| Crystal | Symmetry | Case | measured | Method | Calculated minimum direct energy gap [eV] |
|---|---|---|---|---|---|
| 2H-tungsten(IV) selenide | P6_3/mmc | - | smallest direct gap = 1.62 eV (300 K, piezoreflectance) | HSE12 | 2.088 |
| Sb2Se2Te | R-3m | -3% uniaxial strain along [0001] | - | HSE06+D3(BJ) | 0.421 |
| ordered In0.5Al0.5BN2 | I-4 | - | - | GW (G0W0@PBE) | 4.196 |
| ordered Ga0.5Al0.5BN2 | Cm | -1.6% equibiaxial strain in (100) | - | hybrid DFT (HSE06) | 5.442 |